DFT results

compound, space group, case, experiment, functional, remark, result
TiO2-II, Pbcn, -, TiO2 (P42/mnm): volume = 10.40 Å³/atom (diffraction), GFN1-xTB (tight binding), -, cell volume per atom 9.2 Å^3/atom
ZnSnO2, P4mm, -, -, r²SCAN, -, calculated energy band gap 1.72 eV
KLaZr2O6, Pmm2, -, -, PBE, -, softest optical mode frequency at q = 0 (negative if unstable) 46.38 cm^-1; average electronic part of the relative permittivity 4.656; long-wavelength index of refraction (isotropic average) 2.158
In5BN4P2, P3m1, -, -, PW91, doubtful: it includes the strain energy of another functional's geometry, enthalpy of formation 0.08 eV/atom
VCo2PdSi2, P21/m, -, -, PBE, -, cell volume per atom 12.4 Å^3/atom
HfZrSiGe, Pm, +2% biaxial strain in the (001) plane, -, PET-MAD-S 1.6 (machine-learned potential), -, strain energy per atom 9.314 meV/atom; avg. in-plane stress (+ = tension) 4.101 GPa
Zn4Se3Te, P3m1, -, -, PBEsol, -, me* 0.09 m0
ZrPt2Se6, P-3m1, -, -, GFN1-xTB (tight binding), doubtful: it relaxed to a cell whose proportions differ from the given one's by over 8%; without LO-TO splitting, highest Γ-point phonon frequency 216 cm^-1
RbF, Fm-3m, +1% uniaxial strain along [110], -, PET-MAD-S 1.6 (machine-learned potential), -, strain energy per atom 0.124 meV/atom; uniaxial normal stress (compression negative) 0.212 GPa
CaGaGeH, P3m1, -, -, PBE, without LO-TO splitting, highest Γ-point phonon frequency 1157 cm^-1
Tl2ClI, Amm2, -, -, MACE-MPA-0 (machine-learned potential), -, enthalpy of formation -0.93 eV/atom
Mg2SnGeO6, R3, -, -, PBE, -, cell volume per atom 10.9 Å^3/atom
TiVO3, R-3, +2% biaxial strain in the (11-20) plane, -, WC, -, net spin moment 0.00 μB per atom
CsGaS2-mC16, -, -, -, HSE06@PBE, -, calculated energy band gap 4.04 eV
CoCuGeSi, Pm, +1.6% uniaxial strain along [010], -, MACE-MPA-0 (machine-learned potential), -, strain energy per atom 0.504 meV/atom; uniaxial normal stress (compression negative) 0.805 GPa
HfTiO4, P-421m, -, -, PBEsol, -, cell volume per atom 11.4 Å^3/atom